formula & space group & system & theory & volume [Å³ per atom] & lab value \\
\hline
MgPtO₃ & R3c & - & B3PW91 & 10.5 & - \\
Cs2PdH4 & P42/mnm & +2.4% uniaxial strain along [001] & r2SCAN & 24.8 & - \\
cubic perovskite CsPbF₃ & - & - & PBEsol & 22.3 & volume 21.77 Å³/atom (diffraction) \\
ZnSnBr₆ & R3̄ & - & PET-MAD-S 1.6+D3(BJ) (machine-learned potential) & 27.1 & - \\
MoPt₃Al₂ & P4/mmm & - & PBEsol & 14.4 & - \\
Sr₃BiBr₃ & Pm3̄m & - & PBEsol & 37.5 & - \\
Mg₃BN₃ & P4/mmm & starting symmetry: Pmmm & PBEsol & 10.7 & Mg3BN3 (P63/mmc): volume 12.46 Å³/atom (diffraction) \\
Nb₃V₂Fe & P2/m & - & r2SCAN & 15.0 & - \\
La3As2O & Immm & - & HISS & 25.2 & - \\
Sc₂HfTe₄ & Cmmm & (001)-plane biaxial strain: +1% & SevenNet-0 (machine-learned potential) & 28.4 & - \\
MgZrO₃ & R3̄ & - & AM05 & 11.6 & - \\
Cu₃Zn & P4/mmm & - & LDA & 11.4 & - \\